crystal; symmetry; case; method; remark; result; experiment
hexagonal Hf2Ti2AlN3; P63/mmc; ε_biax = -1% in the (0001) plane; r2SCAN; -; calculated E_g 0.0 eV; -
rhombohedral CdZnTe2; R3m; -; PBE0@PBE; -; calculated E_g 2.3 eV; -
rhombohedral In5P2As3; R3m; -; r2SCAN; -; volume 27 Å³/atom; -
trigonal WZrS3Se; P3m1; ε_biax = +1.2% in the (0001) plane; PBE+D3(BJ); -; calculated E_g 0.0 eV; -
In2Ga3Sb5; Imm2; -2.4% uniaxial strain along [100]; r2SCAN; -; "longest center-to-vertex distance in the Ga coordination polyhedron 2.672 angstrom; average transverse strain 0.595 %"; -
HfTiO4; P-4m2; -; r2SCAN; -; volume 10 Å³/atom; -
In6TeSe2S3; Cm; -3.6% uniaxial strain along [100]; PBE+D3(BJ); -; m_e* 0.11 m_e; -
rhombohedral Ni3B; R-3c; cell parameters taken from Ni3C; WC; doubtful; near-Fermi-level density of states (DOS, window half-width ≈ 0.2 eV) 0.469 states/eV per atom; -
trigonal Li2Pb2Mg2O5; P-3m1; cell parameters taken from Li2Ba2Mg2O5; PBE; doubtful; m_e* 0.58 m_e; -
WMo2GeSi5; Cm; -; revTPSS; -; calculated E_g 0.0 eV; -
orthorhombic Hf2ZrSiO8; Pmm2; -; PBE; -; volume 11 Å³/atom; -
orthorhombic CSi7; Amm2; -; MACE-MPA-0 (machine-learned potential); -; volume 18 Å³/atom; -
fluorite CaF2; -; -; GW (G₀W₀@PBE); -; calculated E_g 10.5 eV; band gap 12.0 eV
monoclinic NiCuSe2S2; P2/m; +1% [001] uniaxial strain; CHGNet 0.3.0 (machine-learned potential); -; volume 17 Å³/atom; -
InGa4P3As2; R3m; -; PBEsol; -; "length of lattice vector a 3.968 angstrom; cell length c 48.70 angstrom; ρ_calc 4.775 g/cc; average nearest-neighbor distance 2.389 angstrom"; -
monoclinic Sb4OSe4Te; Cm; -; SevenNet-0+D3(BJ) (machine-learned potential); without LO-TO splitting; ω_max(Γ) 345 cm-1; -
GaH2F; P4/mmm; -; PW91; -; formation energy from the elements -0.7 eV per atom; -
MgSn5O6; Cm; -; PBE+D3(BJ); without LO-TO splitting; ω_max(Γ) 564 cm-1; -
monoclinic MgMnSe2; Cm; ε_biax = +1.5% in the (001) plane; PBE; -; "largest local magnetic moment (spin contribution) 4.352 Bohr magnetons; energy difference ΔE with respect to the unstrained lattice 2.124 meV/atom; average in-plane normal stress (+ tensile, − compressive) 0.872 GPa"; -
orthorhombic Li2MgMnF7; Ima2; -; PBE+U; -; formation energy from the elements -3.2 eV per atom; -
Hf5C2N3; I4/mmm; -; PET-OMat-S (machine-learned potential); -; K_0 242 GPa; -
orthorhombic CoFe3B2; Fmm2; -; MACE-MPA-0 (machine-learned potential); -; lowest q = 0 optical phonon frequency ν_opt (minus sign if imaginary) 116.5 cm-1; -
cubic InN; -; ε_biax = -4.5% in the (001) plane; GFN1-xTB (tight binding); -; volume 17 Å³/atom; unstrained InN (P63mc): volume 15.39 Å³/atom (diffraction)
HfMo2N3; C2/m; -; PBEsol; -; near-Fermi-level density of states (DOS, window half-width ≈ 0.4 eV) 0.358 states/eV per atom; -